Computed values

Within r²SCAN, Pd₅Zn₄Al [No. 123] is found to have a volume of 14.0 Å³/atom.
Within r²SCAN, CdNp₄O₁₂ [No. 2] is found to have a volume of 16.4 Å³/atom.
Within r²SCAN, Sr2Pt5Ga4 [Fmmm] is found to have a volume of 19.6 Å³/atom.
Within r²SCAN, Ba₂Ir₃As₄ [No. 69] is found to have a volume of 23.7 Å³/atom.
Within r²SCAN, NiCu₈ [No. 139] is found to have a volume of 11.3 Å³/atom.
CaRu₂Al₁₀ [No. 63] was studied in r²SCAN, where its volume equals 16.2 Å³/atom.
Sr₃Fe₂O₈ [No. 166] was studied in r²SCAN+U, where its volume equals 13.6 Å³/atom.
Within r²SCAN+rVV10, Tl₂CeAg₂Te₄ [No. 12] is found to have a volume of 30.3 Å³/atom.
Hf3TiBi2P2 [P3m1] was studied in r²SCAN, where its volume equals 20.6 Å³/atom.
SrLa₂ThN₄ [No. 42] was studied in r²SCAN, where its volume equals 18.5 Å³/atom.
Within r²SCAN, Gd₃Si₆N₁₁ [No. 100] is found to have a volume of 12.0 Å³/atom.
Within r²SCAN, EuCu₄Ga [No. 65] is found to have a volume of 15.7 Å³/atom.
Sr₂PdAu₃Sn₄ [No. 115] was studied in r²SCAN, where its volume equals 24.7 Å³/atom.
Rb3Pu(PO4)2 [C2/m] was studied in r²SCAN+U, where its volume equals 16.9 Å³/atom.
Within r²SCAN, SrPtZn₂Al [No. 44] is found to have a volume of 20.1 Å³/atom.
Within r²SCAN+rVV10, RbBiSe₂ [No. 166] is found to have a volume of 31.6 Å³/atom.
Within r²SCAN, Ti₂Mn₂Ir₂AlSi [No. 115] is found to have a volume of 13.2 Å³/atom.
Within r²SCAN, Sr₂Au₆Ge₃ [No. 189] is found to have a volume of 21.8 Å³/atom.
InGa3Se4 [P63mc] was studied in r²SCAN+rVV10, where its volume equals 25.7 Å³/atom.
Within r²SCAN+U, Na5NiO2(CO3) [Pmm2] is found to have a volume of 14.8 Å³/atom.
Within r²SCAN, Zr₂TiCo₄As₄ [No. 6] is found to have a volume of 15.4 Å³/atom.
Within r²SCAN, Tl3CeF7 [Cm] is found to have a volume of 20.1 Å³/atom.
Within r²SCAN, V₃Mo₂Cr₂ [No. 12] is found to have a volume of 13.6 Å³/atom.
In the lab, C8H16N6O6S2 (P-1) shows a volume of 9.47 Å³/atom (296 K, diffraction). Within r²SCAN+rVV10, C₈H₁₆N₆O₆S₂ [No. 2] is found to have a volume of 9.1 Å³/atom.